## LaOsAl4 (space group Pmma), biaxially strained by +2.4% in the (010) plane
MACE-MPA-0 (machine-learned potential) results
atomic volume: 20 Å3/atom

## MgZn3Se4 (space group Pm)
PBEsol results
atomic volume: 23 Å3/atom

## LaY2RhPd2Al3 (space group Amm2), -3% axial strain in the [001] direction
PET-OMat-S (machine-learned potential) results
atomic volume: 20 Å3/atom

## In6N2P3Sb (space group Pm)
MACE-MPA-0 (machine-learned potential) results
atomic volume: 24 Å3/atom

## NbW5Mo (space group Fmm2), biaxially strained by -1% in the (010) plane
PBEsol results
atomic volume: 16 Å3/atom

## rutile WO2 (space group P4_2/mnm), at 3 gigapascals
PET-MAD-S 1.6 (machine-learned potential) results
atomic volume: 11 Å3/atom
measured: WO2 (P21/c) at ambient pressure: volume 11.09 Å³/atom (diffraction)

## HfW2N (space group P4/nmm)
PBEsol results
atomic volume: 14 Å3/atom

## Nb5Mo4Fe (space group P4/mmm)
r2SCAN results
atomic volume: 16 Å3/atom

## RbCuWO4 (space group I-4), +3% biaxial strain in the (001) plane
r2SCAN results
atomic volume: 20 Å3/atom

## CsKTeSe (space group P3m1), -1.2% uniaxial strain along [11-20]
PBEsol results
atomic volume: 42 Å3/atom

## B1 CdS, at 5 gigapascals
SevenNet-0 (machine-learned potential) results
atomic volume: 20 Å3/atom
measured: CdS (F-43m) at ambient pressure: volume 24.81 Å³/atom (diffraction)

## CGa4Br6O (space group R3m), at 1 gigapascals
rVV10 results
atomic volume: 28 Å3/atom

## CaScCuS3 (space group Cmcm)
r2SCAN results
atomic volume: 19 Å3/atom

## NaCrSe2 (space group P-3m1), at 3 gigapascals
WC results
atomic volume: 19 Å3/atom
measured: NaCrSe2 (R-3m) at ambient pressure: volume 20.50 Å³/atom (300 K, diffraction)

## Si4NbC3N2 (space group R-3m)
r2SCAN results
atomic volume: 9 Å3/atom

## ScInS2 (space group R3m), at 2 gigapascals
PBEsol results
atomic volume: 21 Å3/atom

## In3Ga2NSb4 (space group Imm2)
PBEsol results
atomic volume: 28 Å3/atom

## SnPbMg2Se2Te2 (space group P3m1), -2% biaxial strain in the (0001) plane
HSE06 results
atomic volume: 31 Å3/atom

## AuIn2SnBi (space group P3m1)
BLYP results
atomic volume: 32 Å3/atom

## FePt2Ni8 (space group C2/m)
r2SCAN results
atomic volume: 12 Å3/atom

## RbCO (space group I4/mmm)
LDA results
atomic volume: 17 Å3/atom

## Rb3NaAu2P2 (space group Pm)
HSE06 results
atomic volume: 30 Å3/atom

## NiAgCu12Ge2 (space group Imm2), -3.6% biaxial strain in the (001) plane
PBEsol results
atomic volume: 12 Å3/atom

## LaPdZn (space group Pnma), -1% axial strain in the [001] direction
HSE06 results
atomic volume: 22 Å3/atom

## Sc3RhCu2Ge3 (space group Amm2)
r2SCAN results
atomic volume: 16 Å3/atom

## InGa2Se3 (space group C2/m)
PBEsol+D3(BJ) results
atomic volume: 25 Å3/atom

## LiInGa4Se8 (space group P-42m)
r2SCAN results
atomic volume: 25 Å3/atom

## CdSr2RhO5 (space group Immm), -0.75% biaxial strain in the (001) plane
MACE-MPA-0 (machine-learned potential) results
atomic volume: 15 Å3/atom

## CaCePd2As2 (space group Pmma)
PET-OMat-S (machine-learned potential) results
atomic volume: 21 Å3/atom

## WAs2 (space group C2/m), biaxially strained by +0.8% in the (001) plane
PET-OMAD-S (machine-learned potential) results
atomic volume: 17 Å3/atom

## MnCd2 (space group P4/mmm)
TM results
remark: not the ground state
atomic volume: 21 Å3/atom

## AlSe2 (space group P-3m1)
r2SCAN+D3(BJ) results
atomic volume: 21 Å3/atom